DFT results

## NaTl-type lithium aluminide
SevenNet-l3i5 (machine-learned potential) results
V/N: 16.0 Å³/atom

## AlNbC2 (aluminum niobium carbide) (P6_3mc, #186)
r²SCAN results
V/N: 13.1 Å³/atom

## YZn (R-3m)
LDA results
V/N: 23.1 Å³/atom
lab value: YZn (Pm-3m): volume = 22.56 Å³/atom (diffraction)

## GaAlBSb3 (P3m1, #156)
PET-MAD-S 1.6 (machine-learned potential) results
V/N: 25.3 Å³/atom